Calculations on Ni$_{3}$AgCu$_{2}$Ge$_{2}$ (No. 25) (lattice fixed to that of Ni$_{3}$AgCu$_{2}$Sn$_{2}$) with revPBE yield a density of states within about 0.2 eV of the Fermi level of 0.829 states/eV per atom. With LDA, we obtain for fluorite-type CoSi2 (Fm-3m) (-0.5% uniaxial strain along [111]) a density of states within about 0.2 eV of the Fermi level of 0.332 states/eV per atom, a mean Fermi velocity of 7.691 10⁵ m/s, an energy relative to the unstrained cell of 0.262 meV/atom and a uniaxial stress, positive in tension of -1.402 GPa. Calculations on ScBN$_{2}$ (No. 12) ((001) in-plane biaxial strain of -1.2%) with LDA yield a density of states within about 0.2 eV of the Fermi level of 0.148 states/eV per atom. Calculations on Mn (Fm-3m) with PBE+SOC yield a density of states within about 0.2 eV of the Fermi level of 1.470 states/eV per atom, a mean Fermi velocity of 3.931 10⁵ m/s, a shear modulus (Hill average) of 128.1 GPa, a Young's modulus (Hill average) of 334.7 GPa, an elastic constant C11 of 390.6 GPa and an elastic constant C12 of 237.6 GPa. In the lab, Mn (I-43m) shows a Young's modulus of 208 GPa. In the lab, Mn (α, I-43m) shows a shear modulus of 79.5 GPa. Calculations on TaMo$_{2}$ (No. 164) with PBE yield a density of states within about 0.2 eV of the Fermi level of 0.530 states/eV per atom and a mean Fermi velocity of 7.003 10⁵ m/s. Calculations on GePb$_{3}$C$_{3}$Sn (No. 6) with PBEsol yield a density of states within about 0.2 eV of the Fermi level of 0.189 states/eV per atom. Calculations on B11 TiCu with PBE yield a density of states within about 0.2 eV of the Fermi level of 0.614 states/eV per atom. Calculations on tetragonal Bi$_{2}$Pd (-3.6% strain along [110], no Poisson relaxation) with LDA (VWN) yield a density of states within about 0.2 eV of the Fermi level of 0.390 states/eV per atom and a mean Fermi velocity of 9.229 10⁵ m/s. With PW91, we obtain for tetragonal SRO (No. 140) (uniaxial strain ∥ [110]: +2%) a density of states within about 0.2 eV of the Fermi level of 0.442 states/eV per atom, a spin polarisation near the Fermi level of -37.88 % and a largest spin moment on one atom of 1.289 μB. In experiments on SrRuO3 (Pnma), the ordered moment is 1.4 μB (for Ru, at a low temperature, by neutron diffraction, on a powder). With PBE+D3(BJ), we obtain for SiSe$_{2}$ (silicon diselenide) (No. 194) (remark: doubtful) a density of states within about 0.2 eV of the Fermi level of 0.412 states/eV per atom. Calculations on CoCuSn$_{8}$ (No. 21) (lattice fixed to that of CoAuSn$_{8}$) with PBE yield a density of states within about 0.2 eV of the Fermi level of 0.383 states/eV per atom. Calculations on Sr$_{2}$CuO$_{4}$ (No. 139) with vdW-DF (remark: doubtful) yield a density of states within about 0.2 eV of the Fermi level of 0.594 states/eV per atom. Calculations on CeCrAsS (P4/nmm) with PBE (remark: doubtful) yield a density of states within about 0.2 eV of the Fermi level of 0.682 states/eV per atom. Calculations on HfZr$_{2}$Ti$_{2}$N$_{5}$ (No. 160) ((0001) in-plane biaxial strain of +1.6%) with PBEsol yield a density of states within about 0.2 eV of the Fermi level of 0.360 states/eV per atom, an energy relative to the unstrained cell of 8.132 meV/atom and a mean in-plane stress, positive in tension of 7.394 GPa. With PBEsol, we obtain for Pt$_{2}$Ni$_{2}$SiGe$_{3}$ (No. 6) a density of states within about 0.2 eV of the Fermi level of 0.308 states/eV per atom. With r2SCAN, we obtain for a freestanding sheet of Nb$_{2}$Se$_{2}$STe a density of states within about 0.2 eV of the Fermi level of 0.731 states/eV per atom. Calculations on Ni$_{2}$SeS (No. 187) with PBEsol yield a density of states within about 0.2 eV of the Fermi level of 0.653 states/eV per atom and a mean Fermi velocity of 3.499 10⁵ m/s. Calculations on a freestanding sheet of NbW$_{2}$S$_{6}$ (+2.4% uniaxial strain along the shortest lattice vector, other dimensions fixed) with GFN1-xTB (tight binding) yield a density of states within about 0.2 eV of the Fermi level of 0.606 states/eV per atom, an energy relative to the unstrained cell of 4.508 meV/atom and a uniaxial stress, positive in tension of 2.034 N/m. Calculations on CaCuSnO$_{4}$ (No. 107) (at 6 GPa) with PBEsol yield a density of states within about 0.2 eV of the Fermi level of 0.102 states/eV per atom. With r2SCAN, we obtain for TiN (titanium nitride) (lattice fixed to that of HfN) a density of states within about 0.2 eV of the Fermi level of 0.542 states/eV per atom and a mean Fermi velocity of 5.855 10⁵ m/s. Calculations on SbVS$_{4}$ (No. 156) with LDA yield a density of states within about 0.2 eV of the Fermi level of 0.526 states/eV per atom, a spin polarisation near the Fermi level of 35.27 % and a largest spin moment on one atom of 0.948 μB. With LDA (VWN), we obtain for TaVCo$_{6}$ (No. 187) a density of states within about 0.2 eV of the Fermi level of 0.950 states/eV per atom. With PBE, we obtain for CMoN4Ti4 (No. 44) (uniaxial [010] strain of +1.5%) a density of states within about 0.2 eV of the Fermi level of 0.479 states/eV per atom, an energy relative to the unstrained cell of 3.829 meV/atom and a uniaxial stress, positive in tension of 7.668 GPa. Calculations on Ag2Ga2Se3Te (P3m1) with RPBE+D3 yield a density of states within about 0.2 eV of the Fermi level of 0.349 states/eV per atom.